Crystal	Symmetry	Case	experimental value	Theory	Remark	Volume [Å³/atom]
LaAuZn₂	R3m	-	-	r2SCAN	-	21.8
InSnSb	F-43m	-	-	HSE06	-	32.3
Mn₃FeAl₄	P4/mmm	biaxial ε_∥ = +1.5%, (110) plane	-	HSE03	doubtful: it relaxed to a cell whose proportions differ from the given one's by over 8%	14.9
Zr₅VAu₂	P-4m2	-	-	PBEsol	not the ground state	19.2
Hf2ZrSSe5	Cm	-1% biaxial strain in the (001) plane	-	r2SCAN+D3(BJ)	-	24.5
VCu	P2₁/m	-	-	HSE06	-	12.4
cubic Laves phase YbCo₂	-	biaxial ε_∥ = +3%, (001) plane	unstrained YbCo2 (Fd-3m): volume 15.04 Å³/atom (diffraction)	SevenNet-0 (machine-learned potential)	-	15.1
CdTi₂O₅	Cmcm	-	-	HSE06	-	14.6